Calculated properties

When SnPbSi₂O₈ (space group Cmmm) is calculated with PBEsol (remark: doubtful), the static dielectric constant is 15.8.

When ZnSnTeO₆ (space group P312) is calculated with r2SCAN, the static dielectric constant is 13.6.

We ran r2SCAN on tetragonal silver thiogallate (uniaxial strain ε = +0.75% along [001]) and found that its static dielectric constant is 9.0. Experiment gives unstrained AgGaS2 (I-42d) a static permittivity of 8.41 (average over crystal directions).

When LiScSnPbO₆ (space group R3) is calculated with PBEsol, the static dielectric constant is 16.7.

When Cs2AuP (space group Cmcm) is calculated with PBEsol (remark: doubtful), the static dielectric constant is 16.2.

When LaZrBiO₆ (lanthanum zirconium bismuth oxide) (space group P312) is calculated with PBEsol, the static dielectric constant is 21.3.

When Rb3TaS2Se2 (space group Fmm2) is calculated with r2SCAN, the static dielectric constant is 6.8.

When ZnIn₂TiO₆ (zinc indium titanium oxide) (space group R3) (-4.5% strain along the [0001] axis, no transverse cell relaxation) is calculated with r2SCAN, the static dielectric constant is 18.1.

We ran r2SCAN+D3(BJ)-ATM on Ca₂In₂S₅ (calcium indium sulfide) (space group P3̄m1) (remark: doubtful) and found that its static dielectric constant is 10.6.

We ran PBEsol on Mg₂CdSe₂Te (space group Cmc2₁) (uniaxial strain ε = -3% along [100]) and found that its static dielectric constant is 8.6.

We ran PBEsol on CsAgCaTe₂ (cesium silver calcium telluride) (space group I4̄m2) and found that its static dielectric constant is 10.6.

We ran r2SCAN on Li₂GeSe₂Te (space group Imm2) ((001)-plane biaxial strain: -1.5%) and found that its static dielectric constant is 8.1.

When BaSnN₂ (barium tin nitride) (space group I4̄2d) is calculated with PBEsol, the static dielectric constant is 19.0.

We ran PBEsol on CsAgOsO₄ (cesium silver osmium oxide) (space group I4̄) (remark: doubtful) and found that its static dielectric constant is 7.5.

When MgCdPbZnSe₄ (space group I4̄) is calculated with PBEsol, the static dielectric constant is 11.1.

We ran r2SCAN on SrCaSSe (space group R3m) and found that its static dielectric constant is 10.8.

When Lu2O3 (space group Pbcn) is calculated with PBEsol, the static dielectric constant is 18.6. Experiment gives Lu2O3 (Ia-3) a static permittivity of 12.9 (293 K, at 0.5 to 1.5 MHz).

We ran r2SCAN on BeZn₃Te₄ (beryllium zinc telluride) (space group P4̄3m) ((001)-plane biaxial strain: -3%) and found that its static dielectric constant is 9.8.

We ran r2SCAN on Be₂Zn₂TeSe₃ (space group Pm) ((100)-plane biaxial strain: -1%) and found that its static dielectric constant is 8.8.

When CaIn₂PbCl₆ (calcium indium lead chloride) (space group R3) is calculated with PBEsol, the static dielectric constant is 16.0.

We ran r2SCAN+D3(BJ)-ATM on Sn₂HfGeN₄ (space group Cm) and found that its static dielectric constant is 20.4.

When Ca₃ZnN₂O (space group P4/mmm) is calculated with PBEsol (remark: doubtful), the static dielectric constant is 16.5.

We ran r2SCAN+D4 on zinc peroxide (ZnO₂) (space group Pa3̄) ((110)-plane biaxial strain: -0.5%) and found that its static dielectric constant is 9.6.

We ran PBEsol on K₃TeF (space group Pm3̄m) and found that its static dielectric constant is 9.2.